When cubic NaTiNi2 (space group Fm-3m, no. 225) is calculated with DFT (r2SCAN), the formation energy is 0.28 eV atom⁻¹. When ZrVP (space group I4/mmm) is calculated with DFT (r2SCAN), the spectrally averaged (700–1350 nm) volume-normalised absorption of a small nanosphere in water is 4.7 μm² per μm³ and the spectrally averaged (400–700 nm) volume-normalised absorption of a small nanosphere in water is 13.2 μm² per μm³. We ran hybrid DFT (HSE06) on monoclinic rubidium germanium chloride (space group P21/m, no. 11) and found that its calculated Eg is 4.67 eV. Experiment gives it an optical gap of 3.9 eV (powder, UV-visible absorption edge). We ran r2SCAN+D4 on 3R-molybdenum sulfide selenide and found that its crystallographic density Dx is 5.93 g/cm^3 and its energy above the convex hull of competing phases is 7 meV per atom. When tetragonal Nb2AlSb3 (space group P-4m2, no. 115) is calculated with DFT (r2SCAN), the bulk resistivity at room temperature is 39.9 micro-ohm cm. We ran rev-vdW-DF2 on ScAlSe3 (space group Cmc21) and found that its crystallographic density Dx is 4.12 g/cm^3 and its energy above the convex hull of competing phases is 16 meV per atom. We ran linear response in PBEsol on cubic PaGa3 (space group Pm-3m, no. 221) and found that its λ is 0.35. We ran DFT (r2SCAN) on monoclinic Pr4Sc5Rh7O24 (space group P21/c, no. 14) and found that its cell volume per atom is 11.4 Å^3/atom. We ran DFT (r2SCAN) on Ca2NH (space group Fd-3m) and found that its total magnetic moment per atom is 0.00 Bohr magnetons per atom. We ran derived from perturbation theory for the dielectric response (r2SCAN) on ZrBr4 (space group P21/c) and found that its refractive index for light polarised along the slowest principal axis is 2.16 and its max. principal BEC of Zr is 5.54 e. When rhombohedral Ta5AlC4 (space group R-3m, no. 166) is calculated with DFT (r2SCAN), the calculated Eg is 0.00 eV. We ran DFT (r2SCAN) on rock-salt magnesium selenide and found that its crystallographic density Dx is 4.18 g/cm^3, its energy above the convex hull of competing phases is 11 meV per atom and its cohesive energy per atom is 3.58 eV atom⁻¹. Measurements on it find a density of 4.2 g/cm³ (rock salt). Measurements on MgSe (phase not stated) find a cohesive energy of 662 kJ/mol (heats of formation). We ran r2SCAN, from the Fermi surface on orthorhombic YPdAl and found that its mean plasma energy ħω_p is 3.48 eV. When tetragonal Sr3Cd2 (space group P4/mbm, no. 127) is calculated with DFT (r2SCAN), the formation energy is -0.27 eV atom⁻¹. When NaSc(SO4)2 (space group C2/m) is calculated with hybrid DFT (HSE06), the calculated direct gap Eg^dir is 6.17 eV. When trigonal CsLiAl2Sb2 (space group P3m1, no. 156) is calculated with DFT (r2SCAN), the total magnetic moment per atom is 0.00 Bohr magnetons per atom.